DFT results

Sr2PbZrO6 (Fm-3m), at 2.5 GPa
functional: DFT-r2SCAN
average volume per atom: 14.5 Å^3/atom

TiPS3, two-dimensional structure
functional: DFT (LDA)
remark: doubtful
total density of states (TDOS) at EF: 0.696 states/eV per atom
largest atomic spin magnetic moment: 0.000 μ_B
spin polarisation of the electronic states near the Fermi level: 40.79 %

CdS (P63mc), +1.5% biaxial strain in the (10-10) plane
functional: PET-MAD-S 1.6+D3(BJ) (machine-learned potential)
average volume per atom: 25.2 Å^3/atom
measured: unstrained CdS (F-43m): volume 24.81 Å³/atom (diffraction)

PrNi2B2C (I4/mmm), +2.4% biaxial strain in the (110) plane, other dimensions held
functional: DFT-PBEsol
average nearest-neighbor distance ⟨dNN⟩: 1.881 angstrom
minimum first-shell coordination distance d_min of B: 1.510 angstrom
longest B bond length in the first coordination shell: 1.510 angstrom

Pb4SnTe5 (I4/mmm)
functional: GFN1-xTB (tight binding)
modulus of rigidity (Hill average): 50.26 GPa
VRH Young's modulus: 128.6 GPa
C11: 169.6 GPa
C12: 140.3 GPa
C13: -17.36 GPa
C33: 324.4 GPa

In4PAs2Sb (Amm2), +0.8% uniaxial strain along [010]
functional: DFT-PBE
average volume per atom: 30.6 Å^3/atom

HfZn3 (Pm-3m)
functional: r2SCAN+rVV10
D(E) averaged from about 0.2 eV below to about 0.2 eV above EF: 0.573 states/eV per atom
mean carrier speed at the Fermi energy: 5.076 10⁵ m/s

InGaS3 (R32)
functional: MACE-MPA-0 (machine-learned potential)
remark: without LO-TO splitting
highest phonon wavenumber at q = 0 (without LO–TO splitting): 322 cm^-1

cubic perovskite PTO, started as Pm-3m
functional: DFT-PBE
average volume per atom: 12.5 Å^3/atom
measured: PbTiO3 (P4mm): volume 12.67 Å³/atom (158 K, diffraction)

LN (Pna2_1), -1.2% biaxial strain in the (001) plane
functional: HSE06@PBE
theoretical band-gap energy: 5.23 eV
measured: unstrained LiNbO3 (R3c): optical gap 3.8 eV (single crystal, approximate, absorption edge at 330 nm)

LaLuAl2O6 (P4/nbm), on the lattice of LaBiAl2O6
functional: DFT-r2SCAN
remark: doubtful
harmonic mean of the directional hole effective masses: 1.204 m0

ordered Mg0.5Cd0.5Se (P3m1), on the lattice of MgCdS2
functional: DFT (LDA)
remark: without LO-TO splitting
highest phonon wavenumber at q = 0 (without LO–TO splitting): 361 cm^-1